| crystal | symmetry | measured | theory | V/N [Å^3/atom] |
|---|---|---|---|---|
| tetragonal W-Ru compound WRu$_3$ | I4/mmm, No. 139 | - | r2SCAN | 14 |
| tetragonal Ti-Fe-Al compound Ti$_3$Fe$_2$Al | P4/mmm, No. 123 | - | PBEsol | 14 |
| monoclinic Ni-Pt-Ag-Cu compound NiPtAg$_4$Cu$_{10}$ | Pm, No. 6 | - | SevenNet-l3i5 (machine-learned potential) | 14 |
| monoclinic lanthanum lutetium niobium oxide (LaLu$_5$Nb$_2$O$_{14}$) | C2/m, No. 12 | - | r2SCAN | 13 |
| tetragonal Mn-Ni-Pd-Cu compound Mn$_2$Ni$_2$PdCu | I4/mmm, No. 139 | - | r2SCAN | 13 |
| orthorhombic Mn-Rh-Pd compound Mn$_6$Rh$_5$Pd | Cmmm, No. 65 | - | MACE-MPA-0 (machine-learned potential) | 14 |
| Hf4SeS3Te4 | Cm | - | r2SCAN+D3(BJ) | 27 |
| Ta3Si | I-4 | - | SevenNet-0 (machine-learned potential) | 17 |
| trigonal strontium silver copper antimonide (SrAgCu$_2$Sb$_2$) | P$\bar{3}$m1, No. 164 | - | r2SCAN | 22 |
| Cu4Zn2SiGeS4Te4 | Amm2 | - | PET-MAD-S 1.6 (machine-learned potential) | 22 |
| Hf2Pt2GaBi | I-42d | - | HSE06 | 21 |
| orthorhombic vanadium boride (VB) | Pnma, No. 62 | VB (Cmcm): volume = 9.16 Å³/atom (295 K, diffraction) | SevenNet-0 (machine-learned potential) | 9 |